## Sc2CuLiS4 (I-42m, no. 121)
DFT (PBEsol) results
V/N: 21 A^3/atom

## BaAsF (Cmcm, no. 63), -2% isotropic strain within the (001) plane
SG4 results
V/N: 22 A^3/atom

## SiSn (P-6m2, no. 187)
DFT (r2SCAN) results
V/N: 27 A^3/atom

## Sn2AgNi5 (Amm2, no. 38)
DFT (PBEsol) results
V/N: 13 A^3/atom

## SrHOBr (P3m1)
r²SCAN+D4 results
V/N: 19 A^3/atom

## Si5C (I-4m2)
hybrid DFT (HSE06) results
V/N: 16 A^3/atom

## wurtzite CdSe (P63mc, no. 186)
PET-OMat-S (machine-learned potential) results
V/N: 30 A^3/atom
experimental value: volume = 28.05 Å³/atom (diffraction)

## Al2C (P63/mmc, no. 194)
DFT (r2SCAN) results
V/N: 13 A^3/atom